First-principles data

Within r²SCAN, a (021)-oriented surface of Ni3B (space group Pnma) (spin-paired calculation) is found to have a workfunction of 5.0 eV.
Hf4CN3 (space group P63/mmc) was studied in r²SCAN, where its bulk elastic modulus equals 267 GPa.
Within r²SCAN, a (331)-oriented surface of Rh2MnPb (space group Fm-3m) is found to have a workfunction of 4.2 eV.
Within revTPSS, LaMnSi (space group P4/nmm) is found to have a magnetic moment of 0.6 μ_B/atom. In experiments on it, the saturation moment per atom is 0.08 μB (PbFCl type).
A (21-1)-oriented surface of C12N2Br2F8 (space group P21/c) was studied in r2SCAN+D4, where its specific surface energy equals 0.1 J/m².
Within r2SCAN+rVV10, As2Cl (space group C2/m) is found to have a volume per atom of 26 Å³ per atom.
Within r²SCAN, NaSr4B3N6 (space group Im-3m) is found to have a bulk elastic modulus of 79 GPa.
Ni3VTe4 (space group P-43m) was studied in r²SCAN, where its maximum on-site magnetic moment equals 1.01 μB, its saturation magnetic polarisation J_s equals 0.15 T, its magnitude of the spin polarisation of the Fermi-level density of states equals 18 % and its energy advantage of parallel spin alignment over the best alternative arrangement equals 12 meV per magnetic atom.
Within r²SCAN, Rb2HfF6 (space group P-3m1) is found to have a heat of formation of -3.7 eV/atom.
Within r2SCAN+rVV10, Sb4Te3Se3 (space group R3m) is found to have a rigidity modulus of 20 GPa and an elastic modulus of 51 GPa.
Ca3GaAs3 (space group Pnma) was studied in r2SCAN+rVV10, where its rigidity modulus equals 34 GPa and its elastic modulus equals 84 GPa.
Within r²SCAN, MgAl2 (space group I41/amd) is found to have a heat of formation of 0.0 eV/atom.
Within HSE, ScSbS3 (space group P21/m) is found to have a calculated band gap of 1.3 eV.
LuBi2O4Br (space group P4/mmm) was studied in r²SCAN, where its density equals 8.94 g/cm³, its energy relative to the most stable decomposition products equals -49 meV/atom and its atomisation energy per atom equals 4.85 eV/atom.
Sr2Mg3H10 (space group C2/m) was studied in HSE, where its calculated band gap equals 3.9 eV.
ErInO3 (space group P63cm) was studied in a photovoltaic cell's simulation (drift-diffusion, with HSE06's gap and AMSET on r2SCAN's bands), where its η_PV (450 nm laser illumination) equals 0.00 %.
Within r²SCAN, ZnIn2SnO6 (space group R3) is found to have a rigidity modulus of 69 GPa and an elastic modulus of 184 GPa.
A (211)-oriented surface of PaPd2Sn (space group Fm-3m) was studied in r²SCAN, where its workfunction equals 3.7 eV.
FeB-type MnB (space group Pnma) was studied in r2SCAN+rVV10, where its bulk elastic modulus equals 277 GPa.
Within r²SCAN, Cd2ZnSe3 (space group Cmc21) is found to have a heat of formation of -0.8 eV/atom.
NdPt2In7 (space group I4/mmm) was studied in r2SCAN+rVV10 (remark: 4f levels left out), where its calculated band gap equals 0.0 eV.
Fe5Cr(PO4)6 (space group R3) was studied in r2SCAN+U, where its density equals 3.52 g/cm³ and its energy relative to the most stable decomposition products equals 38 meV/atom.
A (22-1)-oriented surface of RbLa(SeO3)2 (space group C2/c) was studied in r2SCAN+rVV10 (remark: perhaps lowered by a distortion), where its specific surface energy equals 0.5 J/m².
Within r2SCAN+rVV10, Mg2ZnS3 (space group Cc) is found to have a density of 2.71 g/cm³, an energy relative to the most stable decomposition products of 50 meV/atom and an atomisation energy per atom of 3.83 eV/atom.
Within r²SCAN, Ti2Zn2In (space group P4/m) is found to have a rigidity modulus of 51 GPa and an elastic modulus of 131 GPa.
Within HSE, Sr3Bi2O6 (space group I4/mmm) is found to have a calculated band gap of 1.0 eV.
Within the RPA on the volume (on r2SCAN's orbitals), β-ZrSi (space group Cmcm) is found to have a RPA atomic volume of 17.48 Å³ per atom. In the lab, ZrSi (Cmcm) shows a volume of 17.49 Å³/atom (diffraction).
Within r2SCAN+rVV10, Rb3Li2I5 (space group Imm2) is found to have a calculated direct gap E_g^dir of 4.25 eV.
Fe3Pd5 (space group Cmmm) was studied in r²SCAN, where its rigidity modulus equals 66 GPa and its elastic modulus equals 176 GPa.
Within the RPA on a reaction (on r2SCAN's orbitals), BaAlH5 (space group Pna21) is found to have an energy required to liberate one H2 molecule at the RPA level of 0.60 eV per molecule.
RbLiHgS2 (space group I-4m2) was studied in r²SCAN, where its magnetic moment equals 0.0 μ_B/atom.
Within derived from the RPA on formation and cohesion (on r2SCAN's orbitals), ilmenite-type MgGeO3 (space group R-3) is found to have an E_form(RPA) normalised by the number of O atoms of -4.03 eV.